With PET-OMat-S (machine-learned potential), we obtain for In2CuAgNi4 (space group Pm) a compression modulus of 131 GPa.
Calculations on IrCu2 (space group I4/mmm) (-1.5% biaxial strain in the (110) plane) with DFT (PBEsol) yield a cell volume per atom of 12.2 Å³/atom.
With SevenNet-0 (machine-learned potential), we obtain for La2AlLuO6 (space group Pm) (remark: without LO-TO splitting) a highest Γ-point phonon frequency of 697 cm⁻¹.
With DFT-LDA, we obtain for ordered Ge0.375Si0.625 (space group Cm) (uniaxial strain ∥ [100]: +2%) a cell volume per atom of 20.9 Å³/atom.
With SevenNet-l3i5 (machine-learned potential), we obtain for Ag5CuSn2 (space group Pmm2) (-3% uniaxial strain along [100]) an elastic strain energy of 2.385 meV atom⁻¹ and a tension-positive uniaxial stress of -1.424 GPa.
Calculations on WReS4 (space group P-6m2) with PW91 yield a theoretical electronic band gap of 0.00 eV.
Calculations on Ni6FeMn (space group P4/mmm) (uniaxial strain ∥ [001]: +1.6%) with MEAM (force field) yield an elastic strain energy of 1.449 meV atom⁻¹ and a tension-positive uniaxial stress of 2.602 GPa.
Calculations on ScInN2 (space group R-3m) (-2% biaxial strain in the (0001) plane) with DFT (PBE) yield a cell volume per atom of 11.9 Å³/atom.
Calculations on wurtzite Si0.5Ge0.5 with DFT (PBEsol) yield a Hill shear modulus of 56.03 GPa, a polycrystalline Young's modulus (Hill) of 136.9 GPa, a C11 of 166.2 GPa, a C12 of 46.41 GPa and a C13 of 30.54 GPa.
With DFT-LDA, we obtain for Pb4SSeTe2 (space group C2/m) (remark: doubtful) an electron effective mass m* of 0.11 m_e.
With PET-MAD-S 1.6 (machine-learned potential), we obtain for β-trisilicon tetranitride (remark: without LO-TO splitting) a highest Γ-point phonon frequency of 1045 cm⁻¹. When it is measured, the highest zone-centre phonon is 1047 cm⁻¹ (Raman).
Calculations on PtSnS2Se2 (space group P-3m1) with PBE+D3(BJ) yield a ΔHf of -0.44 eV per atom.
Calculations on Ti2ZrBa3O9 (space group Amm2) (biaxial ε∥ = +1%, (001) plane) with DFT (PBEsol) yield an electron effective mass m* of 0.74 m_e.
Calculations on SiC7 (space group P-43m) with PET-MAD-S 1.6 (machine-learned potential) yield a cell volume per atom of 6.9 Å³/atom.
Calculations on AlNO4 (space group P3121) with DFT (PBEsol) yield a ΔHf of -1.12 eV per atom.
With DFT (PBE), we obtain for Cr3Y2Ge5 (space group C2/c) a magnetization M of 0.00 μ_B/atom.
With PET-OMAD-S (machine-learned potential), we obtain for Ta2O5 (space group Cmmm) (-1% uniaxial strain along [010]) an elastic strain energy of 1.070 meV atom⁻¹ and a tension-positive uniaxial stress of -2.503 GPa.
With SCAN, we obtain for a sheet of ordered HfS0.5Se1.5 a valence band maximum below the vacuum level of 6.03 eV.
Calculations on Ni3Co4Mn (space group P-4m2) (uniaxial strain ∥ [001]: +2%) with DFT (PBEsol) yield a magnetization M of 1.44 μ_B/atom.
Calculations on ZnCdCaO3 (space group P3m1) with DFT (PBEsol) yield a cell volume per atom of 15.1 Å³/atom.
Calculations on nickelous iodide (space group C2/m) (uniaxial strain ∥ [100]: -2.4%) with r2SCANh yield a theoretical electronic band gap of 2.13 eV. Experimentally, unstrained NiI2 (C2/m) has a band gap of 1.58 eV (7 K, photocurrent spectroscopy).
Calculations on Zr2HfN3 (space group P-3m1) with WC yield a near-Fermi-level density of states (DOS, window half-width ≈ 0.4 eV) of 0.261 states/eV per atom.
Calculations on thortveitite-type dimanganese diphosphate (biaxial ε∥ = +1%, (100) plane) with HSE06 hybrid DFT yield a magnetization M of 0.91 μ_B/atom.
With DFT-LDA, we obtain for indium gallium zinc oxide (space group R3m) a cell volume per atom of 11.3 Å³/atom.
With rigid-ion Morse (force field), we obtain for ordered Sn0.5Ge0.5O2 (space group Cmmm) (uniaxial [100] strain of +1.6%, laterally clamped) a lowest optical-branch frequency at the BZ center (negative for an imaginary mode) of 168.0 cm⁻¹.
With rev-vdW-DF2, we obtain for SnPbI4 (space group R-3m) (+1.5% biaxial strain parallel to (0001), zero out-of-plane strain) an electron effective mass m* of 0.34 m_e.
With DFT (PBE), we obtain for NiCoGeSi (space group Pmn21) (uniaxial [100] strain of -2.25%, laterally clamped) a mean nearest-neighbour (NN) spacing of 2.295 Å, a shortest bond length from Si to its first coordination sphere of 2.250 Å and a first-shell Si bond distance (max.) of 2.699 Å.
Calculations on Sc3In2N5 (space group R-3m) (at 4 GPa) with DFT (PBEsol) yield a directional harmonic mean hole mass ⟨1/mh*⟩⁻¹ of 0.396 m_e.
With PBE+U, we obtain for VCu2SiO5 (space group P21) a ΔHf of -1.97 eV per atom.
With SevenNet-0 (machine-learned potential), we obtain for columbium carbide (space group F-43m) a compression modulus of 208 GPa. In the lab, NbC (Fm-3m) shows a bulk modulus of 307 GPa (initial value from lattice parameter compression, shock-based marker pressure scale, high-pressure X-ray diffraction).
Calculations on iridium with DFT (PBEsol) yield a C44 of 282.4 GPa. Measurements on it find a C44 of 256 GPa (single crystal, 300 K).
With DFT-LDA, we obtain for SnZrBa2O6 (space group P4/mmm) (8 GPa) a compression modulus of 207 GPa.